Y3Si6N11 in P4bm, uniaxially strained by +2% along [001], zero transverse strain
functional: DFT-PBE
conduction-band effective mass: 0.94 m_e

beta-P4S5, sheared by +3.6% between the [100] and [010] axes
functional: r2SCAN+D3(BJ)
mean NN distance: 2.107 angstrom
minimum distance from S to its nearest neighbors: 2.100 angstrom
maximum first-shell S–neighbour separation r_max: 2.129 angstrom

lanthanum lutetium aluminum oxide La2LuAlO6 in C2/m
functional: optB88-vdW
harmonic mean of the directional hole effective masses: 1.418 m_e

trirutile Li2TiF6, uniaxial strain ε = -1.5% along [100]
functional: SevenNet-l3i5 (machine-learned potential)
strain energy: 0.469 meV atom⁻¹
σ (uniaxial, tension positive): -0.886 GPa

strontium bismuth niobium oxide Sr2BiNbO6 in Pmm2, 12 GPa
functional: DFT-PBEsol
maximum first-shell Sr–neighbour separation r_max: 2.509 angstrom
(V − V0)/V0: -14.35 %

zinc-blende AlP, biaxially strained by +1.2% in the (110) plane
functional: PET-MAD-S 1.6 (machine-learned potential)
strain energy: 3.057 meV atom⁻¹
average of the two in-plane principal stresses (tension taken as positive): 1.988 GPa

HfZrSi2O8 in I-4m2, -1.6% uniaxial strain along [100]
functional: DFT-PBEsol
calculated direct gap Eg,dir: 5.263 eV

Nb2S3Se in P3m1
functional: SevenNet-0 (machine-learned potential)
remark: doubtful: it includes the strain energy of another functional's geometry
ΔHf: -0.94 eV/atom

nickel gallium sulfide NiGa2S4 in C2/m, uniaxially strained by +1.5% along [010], zero transverse strain
functional: DFT (LDA)
maximum spin magnetic moment on a single atom: 0.838 Bohr magnetons

rock-salt BaS in Fm-3m
functional: WC
calculated direct gap Eg,dir: 2.096 eV
observed: smallest direct gap = 3.94 eV (NaCl type, single crystal, 2 K, direct gap at X point)

GeSiO4 in P321, at 9 GPa
functional: DFT-r2SCAN
calculated band gap: 4.92 eV

SiO2 in Cc, uniaxial strain ε = +1% along [010]
functional: PBEsol+D3(BJ)
conduction-band effective mass: 0.70 m_e
observed: SiO2 (amorphous): electron mass = 0.5 m_e (film, tunnelling effective mass, thermally grown thin oxide, Fowler-Nordheim tunnelling)

potassium iodide KI, sheet, constrained to the TlI lattice
functional: DFT-PBEsol
ionization potential (IP): 5.83 eV

SnGe3S4 in Pm
functional: optB88-vdW
calculated direct gap Eg,dir: 0.189 eV
observed: Ge0.75Sn0.25S (Pnma): smallest direct gap = 1.43 eV (nanostructure, diffuse reflectance)

Ge6SSe2Te3 in C2, +1% biaxial strain in the (001) plane, other dimensions held
functional: MACE-MPA-0 (machine-learned potential)
strain energy: 1.107 meV atom⁻¹
average of the two in-plane principal stresses (tension taken as positive): 0.681 GPa

Al3B5P8 in Pm
functional: PBE+D3(BJ)
average DOS within approximately ±0.4 eV of the Fermi level: 0.174 states/eV per atom

Sb4Se3Te3, sheet, -1.5% biaxial strain in its plane
functional: HSE06@PBE
ionization potential (IP): 5.04 eV

cotunnite (PbCl2) in Pnma, +0.8% uniaxial strain along [100]
functional: DFT-PBEsol
strain energy: 0.156 meV atom⁻¹
σ (uniaxial, tension positive): 0.243 GPa

magnesium phosphide Mg3P2 in P-3m1
functional: DFT-r2SCAN
conduction-band effective mass: 0.34 m_e

cubic SrFeO3, ferromagnetically ordered
functional: DFT-PBEsol
ΔHf: -2.11 eV/atom

GaAs in P63/mmc
functional: DFT-PBEsol
volume: 19.3 Å³ per atom
observed: GaAs (F-43m): volume = 22.59 Å³/atom (diffraction)

C, sheet, +4.8% uniaxial strain in its plane, at right angles to a shortest lattice vector
functional: SCC-DFTB+LJ (tight binding)
frequency of the lowest Γ-point optical mode (negative values denote imaginary frequencies): 798.3 cm^-1

Zn2SnGeO6 in R3, uniaxial strain ε = -1.5% along [0001]
functional: PBEsol+D3(BJ)
remark: doubtful
harmonic mean of the directional hole effective masses: 2.250 m_e

indium gallium oxide InGaO3 in R3c, biaxially strained by +1.6% in the (0001) plane
functional: DFT-PBEsol
strain energy: 6.705 meV atom⁻¹
average of the two in-plane principal stresses (tension taken as positive): 6.002 GPa